First-principles data

* δ-HfN: vdW-DF-cx (remark: without LO-TO splitting) highest zone-center phonon frequency 510 cm⁻¹
* ilmenite-type LiNbO3 in R-3, -2.4% biaxial strain in the (0001) plane: PET-OMat-S (machine-learned potential) (remark: without LO-TO splitting) highest zone-center phonon frequency 772 cm⁻¹ [lab value: unstrained LiNbO3 (R-3): highest zone-centre phonon 738 cm⁻¹ (powder, Raman scattering)]